formula  space group  case  functional  remark  highest phonon wavenumber at q = 0 (without LO–TO splitting) [1/cm]  experiment
antifluorite Li2S  Fm-3m  at 5 GPa  PBEsol  without LO-TO splitting  435  Li2S (Fm-3m) at ambient pressure: highest zone-centre phonon 373 cm⁻¹ (powder, Raman spectroscopy)
FeSi-type ruthenium monosilicide  P2₁3  -  PET-OMAD-S (machine-learned potential)  without LO-TO splitting  434  -
zinc-blende InP  F-43m  -0.75% uniaxial strain along [001]  PBEsol  without LO-TO splitting  297  unstrained InP (zinc blende (B3), F-43m): highest zone-centre phonon 306.9 cm⁻¹ (confocal micro-Raman)
rock-salt lithium iodide  -  +1% uniaxial strain along [001]  PBE  without LO-TO splitting  113  LiI (Fm-3m): highest zone-centre phonon 144 cm⁻¹ (film, far-infrared transmission)